Computed values

Within r²SCAN, tetragonal Pb4SSe2Te [P4/mmm] (under biaxial strain of +0.5% in the (001) plane) is found to have a theoretical smallest valence-to-conduction band gap at the same k-point of 0.427 eV.
hexagonal Ta4Al3 [P6/mmm] was studied in LDA, where its average volume per atom equals 16.0 A^3/atom.
Within HSE06, tetragonal Sr2Cu2ZnO2Se2 [I4/mmm] is found to have a theoretical band gap of 1.88 eV. As measured, it has a band gap of 2.16 eV (powder, diffuse reflectance).
Within PET-MAD-S 1.6 (machine-learned potential), monoclinic Ba3Zn2P4 [C2/m] (remark: without LO-TO splitting) is found to have a maximum zone-center phonon frequency (no LO-TO splitting) of 393 cm-1.
monoclinic Rb2HOCl [P21/m] was studied in optPBE-vdW, where its enthalpy of formation equals -1.73 eV/atom.
Within LDA, orthorhombic AlBNP [Pmm2] (under biaxial strain of -1% in the (010) plane) is found to have a N(E) within ~0.2 eV of EF of 0.164 states/eV per atom, a mean magnitude of the group velocity on the Fermi surface of 8.574 10⁵ m/s, a strain energy per atom of 1.359 meV per atom and an average in-plane stress (tensile positive) of -1.810 GPa.
Within DSH, tetragonal CdIn2SiN4 [I-42m] (at 15 gigapascals) is found to have a theoretical smallest valence-to-conduction band gap at the same k-point of 2.710 eV.
Within WC, monoclinic FeNi2S4 [C2/m] (remark: doubtful: it includes the strain energy of another functional's geometry) is found to have an enthalpy of formation of -0.44 eV/atom.